First-principles data

formula	space group	system	experiment	theory	remark	average volume per atom [Å^3/atom]
Mo3WSe4Te4	No. 156	-	-	rVV10	-	23.8
PdTa	No. 129	uniaxial strain ε = +0.8% along [100]	-	HISS	-	16.3
Bi4Sn2CdBe	No. 82	-	-	DFT-r2SCAN	-	34.4
TiRu6P4	P-6m2	-	-	MS-B86bl	-	13.4
CuIrRuTa	No. 47	-	-	SevenNet-l3i5 (machine-learned potential)	doubtful: it relaxed to a cell whose proportions differ from the given one's by over 8%	14.7
SnZn2SiAs3P	No. 1	-	-	HISS+SOC	-	22.4
orthorhombic yttrium monoaluminate	-	-	YAlO3 (P63/mmc): volume = 12.34 Å³/atom (diffraction)	CHGNet 0.3.0 (machine-learned potential)	-	10.5
Cs2TeBr4I2	No. 139	-	-	DFT-r2SCAN	-	40.9
Li2NaBrI2	No. 139	under 1 GPa	-	DFT-r2SCAN	-	26.0
Cu2GeS3	Imm2	-	-	vdW-DF-cx	-	18.6
GaZnScO4	No. 74	-	-	DFT-PBEsol	-	11.1
CsCuF5	Immm	-	-	DFT-HSE06	-	17.1
PtS	P42/m	+1.5% biaxial strain in the (001) plane	unstrained PtS (P42/mmc): volume = 18.36 Å³/atom (diffraction)	DFT-PBEsol	-	17.1
Ga3AlAsSb3	P3m1	-	-	mBEEF	-	27.5
Ni2PtPdGeSi	No. 99	uniaxial strain ε = -2.4% along [110]	-	SG4	-	12.7
gallium(III) antimonide	No. 36	-	-	DFT-r2SCAN	-	28.8
In7NAs6	No. 160	-	-	GFN1-xTB (tight binding)	-	26.1
VS	Pnma	-	volume = 14.11 Å³/atom (diffraction)	vdW-DF2	-	15.2
Pt2HfMg	No. 225	-	-	DFT-PBEsol	-	16.7
PtRhRuNb	No. 47	-	-	DFT-HSE06	-	14.5
ordered K2S0.5Se0.5	No. 123	-	-	DFT-r2SCAN	-	35.8
Ni5Ta	No. 189	uniaxial strain ε = -1.5% along [0001]	-	DFT-PBEsol	-	11.3
TaHf2CN2	No. 107	-	-	vdW-DF-cx	-	11.4
Al3As2Sb	No. 156	-	-	PET-OMat-S (machine-learned potential)	-	25.7
ordered MgSe0.25Te0.75	No. 115	-	-	DFT (LDA)	-	31.1
RhRuP	No. 216	-	-	MS0	-	13.8
InZnAgMn	No. 99	uniaxial strain ε = -1.5% along [110]	-	AM05	-	15.9
PdBaSi3	No. 107	-	-	SevenNet-0 (machine-learned potential)	-	20.2
full-Heusler Fe2TiSi	-	-	-	DFT-r2SCAN	-	11.2
Al2NP	No. 26	biaxial ε_∥ = -2%, (010) plane	-	DFT-PBEsol	-	14.4
Al4N3P	No. 6	-	-	DFT-PBEsol	-	12.5
MgHg2Zn3S6	P3m1	-	-	r2SCAN+D3(BJ)-ATM	-	21.8